DFT results

PBEsol+SOC run on Ag2CuPt (space group P4mm) finished: density of states within about 0.2 eV of the Fermi level = 0.427 states/eV per atom, mean Fermi velocity = 6.702 10⁵ m/s
DFT (PBEsol) run on CaMgPb (space group P4/nmm), at 2 gigapascals finished: density of states within about 0.2 eV of the Fermi level = 0.207 states/eV per atom
DFT (PBEsol) run on AgAl3Y4 (space group I4/mmm) finished: density of states within about 0.2 eV of the Fermi level = 0.606 states/eV per atom, shear modulus (Hill average) = 34.25 GPa, Young's modulus (Hill average) = 88.33 GPa, elastic constant C11 = 128.6 GPa, elastic constant C12 = 18.52 GPa, elastic constant C13 = 61.85 GPa
r2SCAN meta-GGA run on CFe2Ga2Y (space group P4/mmm) finished: density of states within about 0.2 eV of the Fermi level = 0.489 states/eV per atom
AM05 run on AuGaZr2 (space group Pmmm) finished: density of states within about 0.2 eV of the Fermi level = 0.853 states/eV per atom, mean Fermi velocity = 3.776 10⁵ m/s
r2SCAN meta-GGA run on ZrV2C (space group P63/mmc) finished: density of states within about 0.2 eV of the Fermi level = 1.217 states/eV per atom
LAK run on Mg2ScSn (space group P4/mmm), at 4 GPa finished: density of states within about 0.2 eV of the Fermi level = 0.323 states/eV per atom, mean Fermi velocity = 7.298 10⁵ m/s
HSEsol run on Cr2Mn3Al (space group P4/mmm), -1.5% biaxial strain in the (001) plane finished: density of states within about 0.2 eV of the Fermi level = 0.258 states/eV per atom, energy relative to the unstrained cell = 10.01 meV/atom, mean in-plane stress, positive in tension = -9.846 GPa
HISS run on BaGeMg (space group P4/nmm) finished: density of states within about 0.2 eV of the Fermi level = 0.063 states/eV per atom
r2SCAN meta-GGA run on ScTaP2 (space group R-3m), on the lattice of ScZrP2 finished: density of states within about 0.2 eV of the Fermi level = 0.391 states/eV per atom, mean Fermi velocity = 5.064 10⁵ m/s, Drude plasma energy (mean over directions) = 4.077 eV, Drude plasma energy (in the basal plane) = 4.358 eV, Drude plasma energy (along c) = 3.446 eV, resistivity times mean free path, ρλ (mean over directions) = 16.91 10⁻¹⁶ Ω m²
r2SCAN meta-GGA run on Lu3As2Bi (space group P-3m1) finished: density of states within about 0.2 eV of the Fermi level = 0.178 states/eV per atom, shear modulus (Hill average) = 50.79 GPa, Young's modulus (Hill average) = 124.8 GPa, elastic constant C11 = 135.6 GPa, elastic constant C12 = 36.42 GPa, elastic constant C13 = 53.50 GPa
r2SCAN meta-GGA run on Ir2Zn3 (space group R-3m) finished: density of states within about 0.2 eV of the Fermi level = 0.833 states/eV per atom
r2SCAN meta-GGA run on Ge2PbSn (space group Pmc21) finished: density of states within about 0.2 eV of the Fermi level = 0.065 states/eV per atom, shear modulus (Hill average) = 29.41 GPa, Young's modulus (Hill average) = 73.30 GPa, Poisson's ratio (Hill average) = 0.246, longitudinal speed of sound in a polycrystal = 3.675 km/s, transverse speed of sound in a polycrystal = 2.133 km/s
r2SCAN+SOC run on Ag3BiSe4 (space group I-42m) finished: density of states within about 0.2 eV of the Fermi level = 0.483 states/eV per atom
r2SCAN meta-GGA run on Ir2MgSn2 (space group P-3m1) finished: density of states within about 0.2 eV of the Fermi level = 0.376 states/eV per atom
rev-vdW-DF2 run on TaC2 (space group P6/mmm), on the lattice of TaB2 finished: density of states within about 0.2 eV of the Fermi level = 0.485 states/eV per atom, mean Fermi velocity = 7.823 10⁵ m/s
DFT-LDA run on Au2In (space group Cmcm) finished: density of states within about 0.2 eV of the Fermi level = 0.318 states/eV per atom
vdW-DF3-opt2 run on SSc3Se (space group P2/m), lattice parameters set to In3SeS values finished: density of states within about 0.2 eV of the Fermi level = 0.949 states/eV per atom
DFT-LDA run on AlC2Zr (space group P4/mmm) finished: density of states within about 0.2 eV of the Fermi level = 0.596 states/eV per atom, mean Fermi velocity = 4.425 10⁵ m/s
MS1 run on VPd2Au (space group P4/mmm) finished: density of states within about 0.2 eV of the Fermi level = 0.873 states/eV per atom, mean Fermi velocity = 4.093 10⁵ m/s
DFT (PBEsol) run on MoRu3 (space group P63/mmc) finished: density of states within about 0.2 eV of the Fermi level = 0.927 states/eV per atom
HISS run on ScNi4Cu (space group F-43m) finished: density of states within about 0.2 eV of the Fermi level = 0.402 states/eV per atom
rMS-RPBEl run on Sc2Te (space group I4/mmm) finished: density of states within about 0.2 eV of the Fermi level = 0.940 states/eV per atom
rMS-RPBEl run on Hf2TaVC4 (space group I4/mmm) finished: density of states within about 0.2 eV of the Fermi level = 0.394 states/eV per atom
r2SCAN meta-GGA run on YPdSi2 (space group R-3m), on the lattice of YPdGe2 finished: density of states within about 0.2 eV of the Fermi level = 0.348 states/eV per atom, mean Fermi velocity = 6.420 10⁵ m/s, Drude plasma energy (mean over directions) = 4.680 eV, Drude plasma energy (in the basal plane) = 4.747 eV, Drude plasma energy (along c) = 4.542 eV, resistivity times mean free path, ρλ (mean over directions) = 15.64 10⁻¹⁶ Ω m²
DFT-LDA run on Al3As2P (space group I4/mmm) finished: density of states within about 0.2 eV of the Fermi level = 0.386 states/eV per atom
rVV10 run on 2H-vanadium(IV) telluride finished: density of states within about 0.2 eV of the Fermi level = 0.332 states/eV per atom, spin polarisation near the Fermi level = -41.48 %, largest spin moment on one atom = 1.011 μB
HSE06 hybrid DFT run on Cu4Ti3 (space group I4/mmm) finished: density of states within about 0.2 eV of the Fermi level = 0.305 states/eV per atom, spin polarisation near the Fermi level = -3.99 %, largest spin moment on one atom = 0.569 μB [measured: ordered moment = 0.17 μB (single crystal, for Ti, 5 K, single-crystal neutron diffraction)]
HSE03 run on Ga2ScYZn2 (space group P-3m1) finished: density of states within about 0.2 eV of the Fermi level = 0.383 states/eV per atom
r2SCAN+rVV10 run on ordered Pt2Ge0.5Si0.5 (space group P4mm) finished: density of states within about 0.2 eV of the Fermi level = 0.201 states/eV per atom
r2SCAN+SOC run on D022 NbNi3, under uniaxial strain of +1% in the [110] direction, other dimensions fixed finished: density of states within about 0.2 eV of the Fermi level = 0.403 states/eV per atom, mean Fermi velocity = 4.145 10⁵ m/s, energy relative to the unstrained cell = 1.361 meV/atom, uniaxial stress, positive in tension = 3.589 GPa
r2SCAN+SOC run on TaNb3CN (space group Cm), on the lattice of TaMo3CN finished: density of states within about 0.2 eV of the Fermi level = 0.595 states/eV per atom